First-principles data

When Ba2ZnAlGe2 [P-6m2] is calculated with isotropic Eliashberg theory in PBEsol, the superconducting temperature by isotropic Eliashberg theory is 5.4 K.
We ran r2SCAN on La2MgSnO6 [P21/c] and found that its net moment is 0.00 μB/atom.
We ran r2SCAN on Cu₂Lu₂SeS₃ [P3m1, No. 156] and found that its net moment is 0.00 μB/atom.
We ran r2SCAN on Zr4CuP [I422] and found that its net moment is 0.00 μB/atom.
When YKI₃ [P6₃/m, No. 176] is calculated with r2SCAN+rVV10, the energy of formation is -1.50 eV/atom.
We ran r2SCAN on SmTeBr [Pnma, No. 62] and found that its volume is 28.5 Å³/atom.
We ran r2SCAN+rVV10 on Zr4P3Te2 [R3m] and found that its density is 5.94 g/cm³, its energy above competing phases is 10 meV/atom, its cohesive energy is 5.80 eV/atom and its states at Fermi level is 0.35 per eV per atom.
We ran r2SCAN with spin-orbit coupling on Pb₂Sc₂Y₂C [I4/mmm, No. 139] and found that its inversion energy by r2SCAN (negative if inverted) is -0.29 eV.
We ran r2SCAN, for the best-conducting or the mean polarisation on PbCaSr [P6₃/mmc, No. 194] and found that its photon energy at which transitions between bands give an ε2 of 1 for the best-conducting or the mean polarisation is 0.52 eV.
We ran r2SCAN on AgCaLi [Pnma, No. 62] and found that its energy of formation is -0.22 eV/atom.
When In₄PtSr [Cmcm, No. 63] is calculated with r2SCAN, for the best-conducting or the mean polarisation, the energy of the lowest plasmon for the best-conducting or the mean polarisation is 11.41 eV.
When BiRbF₄ [P2₁, No. 4] is calculated with rev-vdW-DF2, the net moment is 0.00 μB/atom.
We ran HSE06 on Cu2ZnSiTe4 [I-4] and found that its computed least direct gap is 1.55 eV, its density is 5.63 g/cm³ and its energy above competing phases is -11 meV/atom. Experimentally, Cu2ZnSiTe4 (tetragonal) has a density of 5.795 g/cm³ (from X-ray cell). Experimentally, Cu2ZnSiTe4 (tetragonal, I-42m) has a band gap of 1.47 eV.
When Ba₃SbF₄ [P3̄m1, No. 164] is calculated with r2SCAN+rVV10, the volume is 24.8 Å³/atom.
When Cs2SF6 [R3m] is calculated with r2SCAN+rVV10, the volume is 19.5 Å³/atom.
When CuSi₂P₂ [Cm, No. 8] is calculated with r2SCAN, the energy of formation is -0.13 eV/atom.
When NiMgSrH₄ [P2₁3, No. 198] is calculated with r2SCAN+rVV10, the hole mass in the lightest direction is 2.24 mₑ, the hole mass in the heaviest direction is 2.24 mₑ, the density-of-states mass of the holes is 10.13 mₑ, the holes' distance to the next band at their edge is 0.00 eV, the holes' least distance to the next band, among the states near their edge is 0.00 eV and the distance from the holes' edge to the other spin's is 0.00 eV.
We ran r2SCAN on KTiS2 [P63/mmc] and found that its spin polarisation of the current, negative for the minority spin is 0.0 %, its lowest plasma frequency of any direction is 0.02 eV, its highest plasma frequency of any direction is 1.83 eV, its resistivity times mean free path is 56.4 10⁻¹⁶ Ω m², its resistivity times mean free path, along the best axis is 37.6 10⁻¹⁶ Ω m² and its root-mean-square Fermi velocity is 2.51 10⁵ m/s.
We ran r2SCAN+rVV10 on TeO2 [P21/c] and found that its computed band gap is 2.60 eV. Experimentally, TeO2 (P41212) has an optical gap of 3.69 eV (from a Tauc plot for an indirect gap, at room temperature, by diffuse reflectance, on a powder).
We ran r2SCAN on TiTeSe [P3̄m1, No. 164] and found that its net moment is 0.00 μB/atom.
We ran r2SCAN on NaTeO₃ [R3, No. 146] and found that its net moment is 0.00 μB/atom.
When LiMg2AlTe4 [I-4] is calculated with r2SCAN+rVV10, the net moment is 0.00 μB/atom.
When K2MgBr4 [I4/mmm] is calculated with the Bethe-Salpeter equation (on r2SCAN's bands), the binding energy of the lowest singlet exciton by the Bethe-Salpeter equation is 0.773 eV, the height of the first bright exciton above the lowest singlet is 0.000 meV, the separation of the lowest singlet from the first that isn't dark is 0.000 meV, the total oscillator strength of the first bright exciton is 3.39 per nm³, the best-polarised oscillator strength of the first bright exciton is 5.1 per nm³ and the height of the lowest singlet exciton above the lowest triplet is 139.0 meV.
When Cs3CuGe4 [Pmmn] is calculated with HSE06, the computed least direct gap is 1.58 eV.